Compound, Space group, Case, Method, Remark, Result, expt.
orthorhombic copper diselenide (1 0 0), -, 9.9 Å film, DFT-LDA, -, vacuum work function 5.05 eV, -
SnSSe, C2/m, "sheet, 2 layers", PBE+D3(BJ), -, cleavage energy Ecl 0.34 J/m², -
PtTaS₄, -, ultrathin sheet, DFT (PBE), doubtful: the cell and its end members may not have kept one structure, mixing energy relative to isostructural TaS₂ and PtS₂ sheets 122.4 meV/atom, -
B2 AlIr, -, -, PET-OMat-S (machine-learned potential), -, formation energy from the elements -0.95 eV per atom, "formation enthalpy = -185.5 kJ/mol, or -0.9613 eV/atom (powder, direct synthesis calorimetry)"
SnMg₂S₃, "Immm, no. 71", "neutral S monovacancy (site 2 of 2), 30-atom cell, from the pure elements", revTPSS, doubtful: it includes the strain energy of another functional's geometry, energy of formation 3.06 eV, -
Ca₂NH (calcium nitride hydride), "P3̄m1, no. 164", "(112̄0) facet, 10.4 Å film", DFT (PBEsol), -, surface energy per unit area 1.04 J/m², -
M'-yttrium tantalate, "P2/c, no. 13", -, DFT (PBE), -, a-axis lattice constant 5.147 Å; unit-cell edge length b 5.534 Å; lattice parameter c 5.333 Å; conventional-cell β 96.53 °, "a = 5.109, c = 5.296 Å (powder, synchrotron X-ray diffraction, on the paper's own axes)"
In3Ga2P2As3, R3m, "(11-20) surface, 8.3 Å film", DFT (PBEsol), -, ionisation energy 5.08 eV, -
LaSi₂NbO₈, "I4̄m2, no. 119", "neutral Si monovacancy (site 1 of 2), 36-atom cell", DFT (PBEsol), -, total spin magnetic moment of the cell 4 μ_B; maximum site-projected spin moment 0.470 μ_B, -
LaFeSi, P4/nmm, "Mn substituting for Fe, 1 in 8", DFT (PBEsol), -, a-axis lattice constant 4.046 Å; lattice parameter c 7.061 Å; average nearest-neighbor distance at the 4-coordinate dopant site 2.354 Å; relative variation of the volume per atom 0.414 %, -
BaSrTi₂O₆ (BST50), "P4mm, no. 99", -, PBE0, -, theoretical largest eigenvalue gap in the neighborhood of the Fermi level 4.071 eV; theoretical ε(lowest unoccupied) − ε(highest occupied) 4.071 eV, "Ba0.5Sr0.5TiO3 (alloy, Pm-3m): optical gap = 3.05 eV (film, spin-coated at 5500 rpm on Si(100), annealed 850 C, reflectance Tauc plot)"
CoMnCaP₂, "I4̄m2, no. 119", -, DFT (PBEsol), -, a-axis lattice constant 3.806 Å; lattice parameter c 9.749 Å, -
Al₂InN₂P, "P3m1, no. 156", -, BLYP, -, D(E) averaged from about 0.4 eV below to about 0.4 eV above EF 0.067 states/eV per atom, -
AlGaPSb, "R3m, no. 160", "neutral Ga on the Al site, 28-atom cell", DFT (r2SCAN), -, theoretical largest eigenvalue gap in the neighborhood of the Fermi level 0.513 eV; theoretical ε(lowest unoccupied) − ε(highest occupied) 0.513 eV, -
GaAlPAs, P3m1, "(11-20) surface, 3.9 Å film", DFT-LDA, -, theoretical lowest direct band-gap energy E_dir 2.011 eV, -
PtIrGe₂ (1 0 0), "Pmn2₁, no. 31", 5.5 Å film, SCAN, -, theoretical Eg 0.00 eV, -